Calculated properties

Formula & Space group & lab value & Method & Volume [Å³/atom] \\
\hline
platinum tetrafluoride & Fdd2 & volume 12.71 Å³/atom (293 K, diffraction) & SevenNet-l3i5+D3(BJ) (machine-learned potential) & 13.1 \\
magnesium hafnate & C2/m & - & MACE-MPA-0 (machine-learned potential) & 12.8 \\